First-principles data

crystal, symmetry, system, measured, functional, remark, result
alpha-SnO, P4/nmm, -1.5% biaxial strain in the (001) plane, -, DFT-LDA, -, min. optical phonon freq. at Γ (imag. as negative) 118.0 1/cm
LuSi2TaO8, I-4, -, -, MACE-MPA-0 (machine-learned potential), -, volume per atom 10.0 A^3/atom
B1 cadmium selenide, -, geometry optimized from Pmmn, "bulk modulus = 74 GPa (6-coordinate, high-pressure phase)", PBE+D4, -, K0 67 GPa
ZrNb5N6, Cmmm, -, -, SevenNet-0 (machine-learned potential), -, volume per atom 11.5 A^3/atom
Mo3VS4Se4, P3m1, "(0001) in-plane biaxial strain of +1%, no out-of-plane cell relaxation", -, PBE+D3(BJ), -, magnetic moment 0.07 μB per atom
iron carbide, Pnma, "(100) in-plane biaxial strain of +1.5%, no out-of-plane cell relaxation", "unstrained Fe3C (cementite, Pnma): saturation moment per atom = 1.2 μB (291 K, average per Fe atom at 18 C)", DFT-LDA, -, magnetic moment 1.39 μB per atom
In2GeSiO7, Cm, -1.5% uniaxial deformation along [100], -, DFT (PBEsol), -, "hole effective mass (harmonic mean over directions) 2.071 mₑ; energy difference ΔE with respect to the unstrained lattice 0.978 meV per atom; uniaxial stress (+ tensile, − compressive) -1.484 GPa"
YScInN3, Imm2, -, -, DFT-LDA, -, calculated minimum vertical band gap 1.431 eV
Li4NbO4, I4/m, "+3% biaxial strain in the (001) plane, other dimensions held", -, PET-OMat-S (machine-learned potential), -, energy difference ΔE with respect to the unstrained lattice 10.34 meV per atom; average in-plane stress (tensile positive) 4.748 GPa
Zr3N4, Fd-3m, -, Zr3N4 (I-43d): volume = 10.94 Å³/atom (diffraction), SCAN, -, volume per atom 13.6 A^3/atom
ordered InP0.5As0.5, P-4m2, [110]–[001] shear strain: +2.4%, -, DFT (PBEsol), doubtful: the gap is so narrow that the bands may be crossed or inverted, calculated minimum vertical band gap 0.026 eV
ordered CrP0.5As0.5, Pmn2_1, -, -, DFT (PBEsol), -, magnetic moment 0.14 μB per atom
Pb2HfTiO6, Imm2, -, -, DFT (PBEsol), -, volume per atom 13.1 A^3/atom
ordered Sn0.3Si0.7, R3m, -, -, DFT-LDA, doubtful: the gap is so narrow that the bands may be crossed or inverted, calculated E_gap 0.10 eV
Zr3Ge3N8, R3, +2% biaxial strain parallel to (0001), -, DFT (PBEsol), -, energy difference ΔE with respect to the unstrained lattice 6.130 meV per atom; average in-plane stress (tensile positive) 3.495 GPa
Hf2SnGeO8, Cmmm, "(010) in-plane biaxial strain of +1.5%, no out-of-plane cell relaxation", -, rev-vdW-DF2, -, hole effective mass (harmonic mean over directions) 1.809 mₑ
ordered NaCl0.8Br0.2, R-3m, -1.5% biaxial strain parallel to (0001), -, optB88-vdW, -, volume per atom 22.7 A^3/atom
ScNbO4, P-4m2, -, -, SevenNet-0 (machine-learned potential), -, volume per atom 10.7 A^3/atom
MgCd2ZnTe4, P3m1, -, -, DFT (PBE), -, calculated minimum vertical band gap 1.065 eV
Mn6AgZnN2, P4/mmm, +0.8% uniaxial strain along [100], -, DFT (PBEsol), -, magnetic moment 1.06 μB per atom
Mn2PCl, P3m1, spins alternating (11-20) planes, -, revPBE, -, "near-Fermi-level density of states (DOS, window half-width ≈ 0.2 eV) 0.637 states/eV per atom; maximum site-projected spin moment 3.399 Bohr magnetons"
NiAs-type SnCu, -, -, -, r2SCAN meta-GGA, doubtful: it includes the strain energy of another functional's geometry, formation energy per atom 0.01 eV/atom
ZrTiV2N4, P2/m, +1.2% biaxial strain parallel to (001), -, MACE-MPA-0 (machine-learned potential), -, volume per atom 9.8 A^3/atom
Ta2N2PI, Pc, -, -, r2SCAN+rVV10, doubtful: it includes the strain energy of another functional's geometry, formation energy per atom -0.70 eV/atom
MgZnSe2, R3m, -, -, DFT (PBEsol), -, min. optical phonon freq. at Γ (imag. as negative) 50.71 1/cm; direction-averaged optical dielectric constant 6.013
Y2InAl2N5, R3m, -, -, r2SCAN meta-GGA, -, hole effective mass (harmonic mean over directions) 0.682 mₑ
PbGeS4, Cmmm, -, -, SevenNet-0 (machine-learned potential), doubtful: it relaxed to a cell whose proportions differ from the given one's by over 8%, min. optical phonon freq. at Γ (imag. as negative) -49.57 1/cm
PbCl2-type calcium fluoride, -, "under uniaxial strain of -3% in the [010] direction, other dimensions fixed", unstrained CaF2 (Fm-3m): band gap = 12.1 eV (bulk), DFT (PBEsol), -, calculated E_gap 7.88 eV
LiAg2BN2, I4/mmm, -, -, rSCAN, doubtful: it includes the strain energy of another functional's geometry, formation energy per atom 0.12 eV/atom
wurtzite silicon carbide, -, -, "band gap = 3.3 eV (2H, indirect)", DFT-LDA, -, calculated E_gap 2.16 eV
ordered Si0.0625Ge0.9375, P3m1, -, -, GFN1-xTB (tight binding), -, volume per atom 24.2 A^3/atom
wurtzite beryllium telluride, -, -, "BeTe (zincblende, F-43m): density = 5.09 g/cm³ (calculated (X-ray) density)", DFT (PBEsol), -, mass density 5.135 g/cm^3; mean NN distance 2.427 Å; cell length a 3.953 Å; lattice parameter c 6.528 Å; mean Te-site bond distance (CN = 4) 2.430 Å